EAM (force field) run on Cu2Al3 in P-3m1, +1.6% biaxial strain in the (0001) plane finished: energy relative to the unstrained cell = 3.233 meV/atom, mean in-plane stress, positive in tension = 1.993 GPa
CHGNet 0.3.0 (machine-learned potential) run on AlBN2 in Cm, +1.5% uniaxial strain along [010] finished: volume = 8.9 Å³ per atom
RPBE run on HfZrN in Pmn21 finished: density of states within about 0.2 eV of the Fermi level = 0.449 states/eV per atom
DFT (PBE) run on Tb2Fe3Co9P7 in P-6 finished: volume = 12.0 Å³ per atom
DFT (PBE) run on BiPb in C2/m, -1.6% biaxial strain in the (001) plane finished: volume = 35.1 Å³ per atom
DFT (PBEsol) run on Cu2Cd in P63/mmc finished: density of states within about 0.4 eV of the Fermi level = 0.351 states/eV per atom
DFT (PBEsol) run on spinel MoNa2O4, +1% uniaxial strain along [001] finished: theoretical band gap = 4.43 eV [expt.: unstrained MoNa2O4 (Fd-3m): optical gap = 4.57 eV (absorption edge from [F(R)hv]^2 plot, UV-Vis diffuse reflectance)]
DFT (PBEsol) run on TiNbAl6 in P4/mmm (remark: without LO-TO splitting) finished: highest zone-center phonon frequency = 357 cm⁻¹
DFT (PBE) run on ZnMg3S2Se2 in I4/mmm, +0.75% uniaxial strain along [100] finished: lattice constant c = 10.71 Å, density = 3.914 g/cm³, mean distance to the nearest neighbour = 2.654 Å, shortest distance from Se to its first shell of neighbours = 2.659 Å, longest distance from Se to its first shell of neighbours = 2.684 Å, mean transverse strain = -0.188 %
PET-MAD-S 1.6 (machine-learned potential) run on SnCs2F6 in Fm-3m finished: bulk modulus = 18 GPa
DFT (PBEsol) run on ZnCdMgSe3 in P3m1 finished: elastic constant C13 = 36.89 GPa, elastic constant C33 = 92.71 GPa, elastic constant C44 = 14.57 GPa, Poisson's ratio (Hill average) = 0.351, longitudinal speed of sound in a polycrystal = 4.023 km/s, transverse speed of sound in a polycrystal = 1.928 km/s
DFT (PBE) run on AlInTi4C2 in P-6m2 finished: density = 5.077 g/cm³, mean distance to the nearest neighbour = 2.329 Å, lattice constant a = 3.107 Å, lattice constant c = 13.98 Å, mean distance from the C site to its 6 nearest neighbours = 2.118 Å
DFT-LDA run on Al4Y4Ge3Si in Amm2 finished: density of states within about 0.4 eV of the Fermi level = 0.295 states/eV per atom
PBE0 run on Al6GaP7 in Cm, -3% biaxial strain in the (010) plane, other dimensions held finished: theoretical smallest direct gap = 2.984 eV
PET-OMat-S (machine-learned potential) run on MgGePb2N4 in Aem2 finished: bulk modulus = 92 GPa
DFT (PBEsol) run on ZnCoOTe in P3m1 finished: volume = 17.1 Å³ per atom
DFT-LDA run on B1-MoN (remark: doubtful: it includes the strain energy of another functional's geometry) finished: formation energy = -0.64 eV per atom [expt.: MoN (phase not stated): formation enthalpy = -17 kcal/mol]
CHGNet 0.3.0 (machine-learned potential) run on Ga2Al3As5 in I-4m2 finished: volume = 23.7 Å³ per atom
DFT (PBEsol) run on MnCdPI in Cm, +2% biaxial strain in the (001) plane, other dimensions held finished: net magnetic moment = 0.00 μB per atom
PBE+U run on Mn3AsO4F3 in R3 finished: volume = 19.4 Å³ per atom
DFT (r2SCAN) run on NiZr2 in I4/mcm, at 4.5 GPa finished: density of states within about 0.2 eV of the Fermi level = 0.880 states/eV per atom
DFT (PBE) run on Pb2HfZrO6 in P4/mmm (remark: doubtful) finished: mean electron effective mass = 0.28 electron masses
DFT (PBE) run on 14H-SiC in P3m1, +0.5% biaxial strain in the (10-10) plane finished: volume = 10.6 Å³ per atom [expt.: unstrained SiC (P3m1): volume = 10.35 Å³/atom (diffraction)]
DFT (PBE) run on Ni2In-type SnMn2, +1% uniaxial strain along [1-100] (remark: doubtful) finished: volume = 16.0 Å³ per atom [expt.: unstrained SnMn2 (P63/mmc): volume = 15.23 Å³/atom (diffraction)]
DFT-LDA run on Ba2Hf2Se3Te3 in P-6m2, at 2 GPa finished: volume = 28.2 Å³ per atom
DFT (PBE) run on Pb2SnTi3O9 in P4/mmm, at 4 GPa finished: lattice constant a = 3.933 Å, lattice constant c = 11.80 Å, density = 7.470 g/cm³, mean distance to the nearest neighbour = 2.126 Å, shortest distance from Sn to its first shell of neighbours = 2.764 Å, longest distance from Sn to its first shell of neighbours = 2.781 Å
DFT (PBE) run on AlGaInP3 in P3m1, +1.5% shear strain between [0001] and [11-20] (remark: without LO-TO splitting) finished: highest zone-center phonon frequency = 421 cm⁻¹
AM05 run on Hf2TiVN4 in P4mm, at 8 GPa finished: density of states within about 0.2 eV of the Fermi level = 0.482 states/eV per atom
LDA (VWN) run on B27 TiSi, at 4 GPa finished: density of states within about 0.2 eV of the Fermi level = 0.307 states/eV per atom
DFT (PBEsol) run on Ge5SnSiC5 in Pm, +0.5% uniaxial strain along [010] finished: density of states within about 0.4 eV of the Fermi level = 0.137 states/eV per atom, energy relative to the unstrained cell = 0.238 meV/atom, uniaxial stress, positive in tension = 1.241 GPa
vdW-DF-C09 run on FeMnTi2 in P4/mmm finished: net magnetic moment = 0.13 μB per atom
PBE+rVV10L run on 3R-NbS2 in R3m finished: density of states within about 0.2 eV of the Fermi level = 0.875 states/eV per atom, mean Fermi velocity = 2.334 10⁵ m/s